Computed values

According to HSE06, Cs3Nd2HoO6 (C2/m) (remark: 4f levels left out) has a calculated minimum direct band gap of 4.02 eV.
According to r²SCAN, Ca3MgPt8 (R3m, #160) has a calculated bandgap energy of 0.00 eV.
At the HSE06 level, K3S6Sr2U (C2/m, #12) shows a calculated bandgap energy of 2.84 eV.
At the r²SCAN+U+rVV10 shifted to the HSE06 gap level, Pm2MnCl8 (C2/m) (remark: 4f levels left out) shows a direct absorption onset at α = 1 μm⁻¹ of 5.34 eV, a calculated energy difference ΔE (absorption onset minus band gap) of 1.08 eV, a direct absorption onset at α = 10 μm⁻¹ of 5.89 eV, an α at 589 nm (direct transitions only) of 0.00 per μm and an ideal solar cell efficiency η (thickness L = 0.5 μm, direct absorption) of 0.0 %.
According to r²SCAN, B6Fe22W (F-43m, #216) has an orbital-resolved DOS at EF for W 5d (eV⁻¹ per W atom) of 0.52, an orbital-resolved DOS at EF for Fe 3d (eV⁻¹ per Fe atom) of 0.61 and an orbital-resolved DOS at EF for B 2p (eV⁻¹ per B atom) of 0.20.
According to r²SCAN+rVV10, C4H10N8O8 (P21/c, #14) has an average Bader volume per C atom of 6.8 Å^3, an average Bader volume per H atom of 4.0 Å^3, an average Bader volume per O atom of 15.4 Å^3 and an average Bader volume per N atom of 8.8 Å^3.
According to r²SCAN+rVV10, Ca2PaRb3Se6 (C2/m, #12) has an average partial charge on rubidium by Bader partitioning of 0.79 e, an average partial charge on calcium by Bader partitioning of 1.50 e, an average partial charge on protactinium by Bader partitioning of 2.21 e and an average partial charge on selenium by Bader partitioning of -1.26 e.
According to HSE06, WSe2 (P-6m2) has a calculated bandgap energy of 1.57 eV. Experimentally, WSe2 (P-6m2) has an optical gap of 1.65 eV (film, 1 layer, A exciton absorption peak).
According to r²SCAN+rVV10, C11H13NO3S (P-1, #2) has an average partial charge on carbon by Bader partitioning of 0.13 e, an average partial charge on hydrogen by Bader partitioning of 0.06 e, an average partial charge on oxygen by Bader partitioning of -1.31 e, an average partial charge on nitrogen by Bader partitioning of -1.40 e and an average partial charge on sulfur by Bader partitioning of 3.12 e.
According to r²SCAN+rVV10, Ba6Cl2IP3 (C2/m, #12) has an E_hull of 17 meV per atom, a cohesive energy Ec of 4.22 eV/atom, a density ρ of 4.20 g/cc and a formation enthalpy with spin-orbit coupling of -1.882 eV/atom.
According to r²SCAN, Cu6PdZn2 (C2/m, #12) has a worst-axis ρ0λ of 11.5 ×10⁻¹⁶ Ω m².
According to r²SCAN+rVV10, C16H14Br2S2 (P1, #1) has an electron occupation of the 2p subshell per carbon atom of 3.1, an electron occupation of the 1s subshell per hydrogen atom of 0.7, a DOS-weighted average of E − E_VBM over occupied H 1s states of -5.81 eV, an electron occupation of the 3p subshell per sulfur atom of 4.2, a DOS-weighted average of E − E_VBM over occupied S 3p states of -2.40 eV and an electron occupation of the 4p subshell per bromine atom of 5.1.
According to r²SCAN, HfN6Y3Zr2 (C2/m, #12) has a DOS at the Fermi level of 0.23 per eV per atom.
According to r²SCAN+rVV10, O3V (C2/m, #12) has an average Bader volume per V atom of 6.8 Å^3 and an average Bader volume per O atom of 14.9 Å^3.
According to r²SCAN+U, Cs2UI4Cl2 (C2/m) has an absolute value of eQV_zz/h at the iodine nucleus of 244 MHz, a position of the highest-frequency peak in the iodine NQR spectrum of 71.3 MHz, a zz component of the Cl electric-field-gradient tensor in its principal axis system of 3.70 ×10²¹ V/m², an EFG asymmetry parameter η at the Cl site of 0.53, an absolute value of eQV_zz/h at the chlorine nucleus of 7.31 MHz and a position of the highest-frequency peak in the chlorine NQR spectrum of 3.82 MHz.
At the r²SCAN level, Cr2NPtV (P4/mmm, #123) shows a DOS at the Fermi level of 0.56 per eV per atom.